Zr2ScKO6 [Amm2]; HSE06+D3(BJ); calculated electronic band gap 5.08 eV
SrTiO3 (strontium titanate) [Amm2], at 1.5 GPa; DFT (PBEsol); volume per atom 11.7 Å³ per atom [observed: SrTiO3 (Pm-3m) at ambient pressure: volume 11.91 Å³/atom (diffraction)]
ScI2 (scandium diiodide) [Fm-3m]; DFT (r2SCAN); volume per atom 33.7 Å³ per atom
Cd2MgTe3 [P6_3mc]; DFT (r2SCAN); G_Hill 13.55 GPa; VRH Young's modulus 36.48 GPa; elastic constant C11 58.81 GPa; elastic constant C12 32.93 GPa; elastic constant C13 26.22 GPa
MnI2 (manganese(II) iodide), two-dimensional structure, +2% uniaxial strain along a shortest lattice vector; DFT (PBE); CBM depth below vacuum 4.06 eV
ordered In1.5Al0.5O3 [R3]; DFT (PBE); calculated electronic band gap 1.56 eV
GaN (gallium nitride); RPBE; G_Hill 94.31 GPa; VRH Young's modulus 234.3 GPa; elastic constant C11 291.4 GPa; elastic constant C12 98.26 GPa; elastic constant C13 67.22 GPa [observed: shear modulus 121 GPa (hexagonal, Voigt average of measured single-crystal stiffnesses), Young's modulus 295 GPa (nanoindentation), C11 390 GPa (wurtzite), C12 143 GPa (wurtzite), C13 106 GPa (wurtzite)]
Al2ScIn3N6 [C2]; DFT (PBEsol); mh* (harmonic average over directions) 0.585 mₑ
hcp yttrium [P6_3/mmc]; PET-OMAD-S (machine-learned potential); lowest q = 0 optical phonon frequency ν_opt (minus sign if imaginary) 94.01 1/cm
ordered Ba0.5Ca0.5HfO3 [P4/mmm]; GW (G₀W₀@PBE); calculated lowest direct band-gap energy E_dir 5.336 eV
V2NbSi6 [C222]; MACE-MPA-0 (machine-learned potential); volume per atom 13.3 Å³ per atom
SiO2 (silica) [Ima2]; DFT (LDA); calculated electronic band gap 5.56 eV [observed: SiO2 (α-quartz, P3121): band gap 8.9 eV]
In2Ga2SSe3, sheet; DFT (PBEsol) (remark: doubtful); ionization potential (IP) 5.99 eV
RuCaO2S [P4/mmm]; DFT (r2SCAN) (remark: doubtful); net spin moment 0.18 μ_B/atom
VTiGe4 [F222]; DFT (PBEsol); volume per atom 14.9 Å³ per atom
Zr3CaBa2O9 [P-3m1]; DFT (r2SCAN); mass per unit volume 5.572 g/cm^3; nearest-neighbor distance averaged over all atoms 2.254 Å; unit cell dimension a 5.908 Å; unit cell dimension c 7.221 Å; avg. NN distance at the Zr site (6 neighbors) 2.088 Å